Computed values

rutile-type iridium oxide, neutral iridium vacancy, under +0.75% of biaxial strain in the (001) plane, 24-atom cell, O-rich by GGA-PBE (remark: doubtful: it includes the strain energy of another functional's geometry) -> formation energy 0.03 eV
monoclinic Sn$_{2}$Ge$_{2}$Te$_{3}$Se in Cm, no. 8 by r²SCAN -> hole mass (harmonic mean over directions) 0.254 m_e
trigonal ordered HgS$_{0.5}$Se$_{0.5}$(11-20) surface in P3m1, no. 156, 6.4 Å film by r²SCAN -> electron affinity 4.53 eV
monoclinic GST (Ge$_{2}$Sb$_{2}$Te$_{5}$) in Cm, no. 8 by PET-OMat-S (machine-learned potential) -> volume 32.3 Å³/atom
tetragonal TaNbN in P4/nmm, no. 129 by MACE-MPA-0 (machine-learned potential) -> formation energy -0.74 eV/atom
rhombohedral MgLu$_{2}$ in R32, no. 155 by GGA-PBE -> density of states within about 0.4 eV of the Fermi level 1.290 states/eV per atom
orthorhombic TiPdSi$_{2}$(110) surface in Pmc2$_{1}$, no. 26, 8.8 Å film by GGA-PBE -> work function 4.46 eV
cubic RuGe(110) surface in Pm-3m, no. 221, 17.0 Å film by DFT-LDA -> calculated band gap 0.00 eV; vs experiment: bulk RuGe (B20 cubic, P213): band gap = 0.15 eV (ceramic, electrical resistivity)
rhombohedral ordered In$_{0.5}$Ga$_{1.5}$O$_{3}$ in R3, no. 146, germanium substitutional on gallium (site 3 of 3), 1 in 12 by DFT-LDA (remark: doubtful: it includes the strain energy of another functional's geometry) -> substitution energy 1.93 eV
eta-AuSn4 in Ccce, (001) surface, 9.8 Å film by r²SCAN -> work function 4.43 eV
chalcopyrite CuInS2 in I-42d, (110) surface, 7.8 Å film by HSE -> electron affinity 4.07 eV; vs experiment: CuInS2 (chalcopyrite, I-42d): electron affinity = 4.04 eV
trigonal CSi$_{7}$ in P3m1, no. 156 by GGA-PBEsol -> volume 17.5 Å³/atom
cubic LiCoSc$_{2}$ in Fm-3m, no. 225 by r²SCAN -> lattice constant a 6.414 Å
platinum diselenide (PtSe$_{2}$), atomically thin sheet by GGA-PBEsol -> electron affinity 4.33 eV
rhombohedral GST124 (GeSb$_{2}$Te$_{4}$) in R-3m, no. 166 by r²SCAN (remark: doubtful) -> density of states within about 0.2 eV of the Fermi level 0.306 states/eV per atom
tetragonal tin diselenide (SnSe$_{2}$) in I-42d, no. 122 by PET-OMAD-S (machine-learned potential) (remark: doubtful: it relaxed to a cell whose proportions differ from the given one's by over 8%) -> formation energy -0.27 eV/atom; vs experiment: SnSe2 (P-3m1): formation enthalpy = -124.7 kJ/mol (298 K)
3R-MoSe2 in R3m, sheet, 2 layers by HSE06@PBE (remark: doubtful: the step to a band edge, which was taken from another method's bands, may not hold here) -> ionization energy 5.29 eV
monoclinic magnesium metavanadate (MgV$_{2}$O$_{6}$) in C2/m, no. 12 by GGA-PBE -> calculated smallest direct gap 2.577 eV
ScS in R-3m, under +3% of biaxial strain in the (111) plane by DFT-LDA -> density of states within about 0.4 eV of the Fermi level 0.573 states/eV per atom
aluminum (Al), thin film exposing the (10-10) face, about 7 Å thick, with Ru for the outermost Al by GGA-PBE -> net magnetic moment 0.11 μB/atom
orthorhombic TaNbWC$_{3}$(010) surface in Imm2, no. 44, 8.9 Å film by GGA-PBE -> density of states within about 0.2 eV of the Fermi level 0.615 states/eV per atom
orthorhombic Mg$_{2}$ZnO$_{3}$(001) surface in Immm, no. 71, 9.1 Å film by HSE -> calculated smallest direct gap 2.784 eV
Na2TaNbS6 in R3 by WC (remark: doubtful: it includes the strain energy of another functional's geometry) -> formation energy -0.95 eV/atom
cubic Mg$_{3}$Bi(111) surface in Pm-3m, no. 221, 10.5 Å film by GGA-PBEsol -> mean distance to the nearest neighbour 3.184 Å, distance between the film's outermost nuclei 7.861 Å, shortest distance between two atoms 3.160 Å